Crystal; Symmetry; System; observed; Theory; Remark; V/N [Å3/atom]
diiron silicide; P3̄m1; under biaxial strain of -0.5% in the (0001) plane; -; GGA-PBEsol; -; 10.3
RhAgIr6; P4/mmm; -; -; r2SCAN-L; -; 14.8
ScU₃Cu₈Si₈; I4mm; -; -; r²SCAN; doubtful; 15.6
AlB₄NSb₄; R3m; at 5 GPa; -; SevenNet-0 (machine-learned potential); doubtful: it relaxed to a cell whose proportions differ from the given one's by over 8%; 16.8
KNaMnH₆; P4/nmm; -; -; GGA-PBEsol; -; 12.4
Zr₂MoSiC₄; P3m1; -; -; vdW-DF3-opt2; -; 14.0
ditungsten boride; I4/mcm; at 6 GPa; W2B (I4/mcm) at ambient pressure: volume = 12.26 Å³/atom (diffraction); HSE; -; 12.0
Ag₂CdPbSSe₃; Amm2; -; -; r²SCAN; -; 28.0
KRhF₆; R3̄; -; -; SevenNet-0 (machine-learned potential); -; 15.7
Y3Ir3Sn; Cmcm; -; -; GGA-PBEsol; -; 21.1
ordered Cd₀.₄Zn₀.₆S₀.₈Te₀.₂; R3m; -; -; PET-OMAD-S (machine-learned potential); -; 22.9
AgS₂TaO₇; Cmcm; under biaxial strain of +0.8% in the (100) plane; -; rev-vdW-DF2; -; 13.9
In5AlN4P2; P3m1; -1% uniaxial strain along [11-20]; -; r²SCAN; -; 17.6
BaCo₂Ge; P6₃/mmc; -; -; r²SCAN; doubtful; 21.7
ordered Mg₀.₅Zn₀.₅Se; P4/mmm; -; -; GGA-PBEsol; -; 19.3
D019 Ti₃In; -; under biaxial strain of +1% in the (0001) plane; -; r²SCAN; -; 18.3